{"compound": "orthorhombic Nb2PtSi2", "space_group": "#71", "method": "MS-PBEl", "volume [Å^3/atom]": 15.2}
{"compound": "tetragonal ordered GeSe0.8Te0.2", "space_group": "#139", "method": "DFT (r2SCAN)", "volume [Å^3/atom]": 23.2}
{"compound": "cubic MgRuPtAl", "space_group": "#216", "method": "OFR2", "volume [Å^3/atom]": 14.0}
{"compound": "TaRu2In", "space_group": "Fm-3m", "method": "DFT (r2SCAN)", "volume [Å^3/atom]": 15.8}
{"compound": "CsCl-type PdLi", "space_group": "#221", "measured": "volume = 13.19 Å³/atom (diffraction)", "method": "hybrid DFT (HSE06)", "volume [Å^3/atom]": 13.2}
{"compound": "tetragonal Sr2Ca2As2S", "space_group": "#139", "method": "hybrid DFT (HSE06)", "volume [Å^3/atom]": 30.2}
{"compound": "orthorhombic Sc4CS2", "space_group": "#65", "method": "r²SCAN+SOC", "volume [Å^3/atom]": 18.4}
{"compound": "triclinic ordered CuGa0.5Al0.5Se1.5S0.5", "space_group": "#1", "method": "hybrid DFT (HSE06)", "volume [Å^3/atom]": 21.2}